Computed values

1. lead magnesium fluoride (PbMgF4) (Cmcm, no. 63): MS-B86bl (remark: doubtful) hole mass (harmonic mean over directions) 1.756 m_e
2. tantalum iridium silicide (TaIrSi) (Pnma, no. 62): PET-MAD-S 1.6 (machine-learned potential) volume 14.6 Å³/atom; vs measured: volume = 14.64 Å³/atom (diffraction)
3. W-Ta-Nb-Al compound W3Ta2NbAl2 (Pm, no. 6): PBEsol+DMFT largest lasting moment of a d shell in the paramagnet 0.122 μB, largest instantaneous moment of a d shell 1.721 μB, mass enhancement of the quasiparticles 1.019
4. dhcp Co, spin-unpolarized: r2SCAN (remark: doubtful: it includes the strain energy of another functional's geometry) energy relative to the ferromagnetic start 490.8 meV per Co atom
5. SnGe4C (Cm, no. 8), under uniaxial strain of -1.5% in the [001] direction: r2SCAN density of states within about 0.2 eV of the Fermi level 0.088 states/eV per atom, energy relative to the unstrained cell 1.655 meV/atom, uniaxial stress, positive in tension -1.598 GPa
6. ordered Si2.5Sn1.5C (Cm, no. 8), under uniaxial strain of +2% in the [010] direction: BEEF-vdW density of states within about 0.2 eV of the Fermi level 0.194 states/eV per atom
7. PtTa2Te6 (P-1): N12-SX calculated band gap 0.00 eV
8. cobalt copper oxide (Co3CuO) (Pm-3m, no. 221): PBEsol elastic constant C44 73.39 GPa, largest spin moment on one atom 1.276 μB, Poisson's ratio (Hill average) 0.315, longitudinal speed of sound in a polycrystal 6.335 km/s, transverse speed of sound in a polycrystal 3.294 km/s, elastic Debye temperature 505.8 K
9. indium gallium arsenide (In6GaAs7) (R3, no. 146): GW (G₀W₀@r2SCAN) calculated smallest direct gap 0.378 eV
10. MgHg3S4 (R3m), +4.5% biaxial strain in the (11-20) plane, other dimensions held: HSE06 calculated band gap 0.69 eV
11. ordered Hf0.25Zr0.25Ti0.5N (R3m, no. 160), pressure: 3 GPa: PBEsol density of states within about 0.2 eV of the Fermi level 0.333 states/eV per atom
12. CuGaTeS (Cc, no. 9), -2% biaxial strain parallel to (001): r2SCAN calculated band gap 1.01 eV
13. ordered In0.75Al0.25Sb0.25P0.5As0.25 (Ima2, no. 46), -1% biaxial strain parallel to (001): r2SCAN energy relative to the unstrained cell 1.548 meV/atom, mean in-plane stress, positive in tension -0.911 GPa
14. manganese tin tantalum oxide (MnSn2TaO8) (Imm2, no. 44): HSE06 net moment 0.33 μB/atom
15. NiSi2P3 (Cc): AM05 density of states within about 0.4 eV of the Fermi level 0.363 states/eV per atom, energy relative to the Imm2 order 18.66 meV/atom
16. HfSiC2 (R3m, no. 160): SevenNet-0 (machine-learned potential) energy of formation -0.19 eV/atom
17. ordered ZnGa1.5Al0.5O4 (R-3m, no. 166): LDA mean electron mass 0.27 m_e
18. aluminum silicide (Al6Si5) (R-3c, no. 167): TPSS hole mass (harmonic mean over directions) 0.370 m_e
19. Ge2SSe (Pmn21), +1.6% biaxial strain in the (010) plane: HSE06@PBE calculated band gap 1.66 eV; vs measured: unstrained Ge2SSe (alloy, Pnma): band gap = 1.28 eV (optical absorption)
20. CuGaSeTe (R3m, no. 160): r2SCAN+D3(BJ) calculated band gap 0.00 eV; vs measured: CuGaSeTe (I-42d): band gap = 1.5 eV (film, optical transmittance and reflectance)
21. Co-Ni-Al compound CoNiAl2 (P4/mmm, no. 123): EAM (force field) (remark: without LO-TO splitting) top optical phonon 292 cm-1
22. CoNi7 (P-6m2): PET-OMat-S (machine-learned potential) bulk modulus 197 GPa
23. Eu2O2S (P-3m1, no. 164): PBEsol+SOC net moment 2.38 μB/atom
24. La3O4At (P4/mmm, no. 123): HSE06 calculated smallest direct gap 4.036 eV, median energy of the optical transitions 8.625 eV
25. tungsten arsenide (WAs) (I41md, no. 109): PBEsol lowest optical phonon at the zone centre (negative if imaginary) 101.2 cm⁻¹
26. ordered Sc2Zn0.5Cd0.5Ga (P4/mmm, no. 123): vdW-DF calculated band gap 0.00 eV
27. titanium manganese sulfide (TiMn2S6) (C2/m, no. 12): rev-vdW-DF2 net moment 0.61 μB/atom
28. Fe2PtAl3 (P4/mmm): PET-OMat-S (machine-learned potential) elastic constant C44 113.1 GPa, Poisson's ratio (Hill average) 0.283, longitudinal speed of sound in a polycrystal 5.888 km/s, transverse speed of sound in a polycrystal 3.240 km/s, elastic Debye temperature 461.4 K
29. niobium molybdenum selenide (NbMoSe4) (Pmmn, no. 59): GAM density of states within about 0.4 eV of the Fermi level 0.558 states/eV per atom
30. Zr3Pd (Pm-3n): HISS Poisson's ratio (Hill average) 0.404, longitudinal speed of sound in a polycrystal 4.535 km/s, transverse speed of sound in a polycrystal 1.823 km/s, elastic Debye temperature 224.6 K
31. YCo2As2 (I4/mmm): PBEsol+SOC density of states within about 0.2 eV of the Fermi level 0.477 states/eV per atom, largest spin moment on one atom 0.697 μB, largest orbital moment on one atom, in size 0.044 μB
32. K2TeBr4I2 (C2/m, no. 12): HSE06 energy of formation -1.05 eV/atom